Simulation summary

1. WMo5 in Cmmm: EAM (force field) (remark: without LO-TO splitting) highest optical phonon frequency at Γ 282 cm-1
2. cubic perovskite FeBaO3, pressure: 6 GPa: WC net magnetic moment μ 0.70 Bohr magnetons per atom [experiment: FeBaO3 (cubic perovskite, Pm-3m) at ambient pressure: saturation moment per atom = 0.7 μB (powder, in a saturating field, magnetisation)]
3. B2PSb in R3m, (0001) biaxial strain, ε = +1.5%: PBEsol+D3(BJ) calculated electronic band gap 0.46 eV
4. Hf2TiMnAl3 in P6mm: mBEEF (remark: doubtful) cell volume per atom 17.1 Å3/atom
5. HgCu2GeSSe3 in Cm: r²SCAN cell volume per atom 22.3 Å3/atom
6. Ba2CdH6 in Fm-3m: PET-OMAD-S (machine-learned potential) cell volume per atom 14.4 Å3/atom
7. ordered Ba0.5Sr0.5 in Pm-3m: SCAN density of electronic states g(E) within roughly 0.2 eV on either side of the Fermi level 1.415 states/eV per atom, mean Fermi velocity ⟨vF⟩ 2.723 10⁵ m/s
8. ordered Sn0.125Ge0.875 in I-42m: LDA cell volume per atom 19.1 Å3/atom
9. ScLu3N2O3 in Cm: r²SCAN cell volume per atom 14.1 Å3/atom
10. ZnTe in P6_3/mmc: r²SCAN density of electronic states g(E) within roughly 0.4 eV on either side of the Fermi level 0.324 states/eV per atom
11. ReCaF6 in R-3m, fixed SrReF6 cell: PBEsol maximum atom-resolved spin moment 1.735 μB
12. Al2Mo3Ti3 in Pmm2: HSE06 calculated electronic band gap 0.00 eV
13. Ga3Cu6SrBa2 in C2/m: HISS mixing enthalpy with respect to R-3m BaCu2Ga and R-3m SrCu2Ga 2.345 meV/atom
14. GdNaSe2 in R-3m, (0001) biaxial strain, ε = -1.6%: PBEsol0 net magnetic moment μ 1.75 Bohr magnetons per atom
15. ordered AlSe0.5S0.5 in R3m: r²SCAN+D3(BJ) ρ_calc 2.953 g/cm3, average nearest-neighbor distance 2.373 Å, cell length a 3.646 Å, lattice constant c 24.18 Å, average nearest-neighbor distance at the 4-coordinate Al site 2.423 Å
16. HgPb2I3Cl in Cm: r²SCAN cell volume per atom 48.6 Å3/atom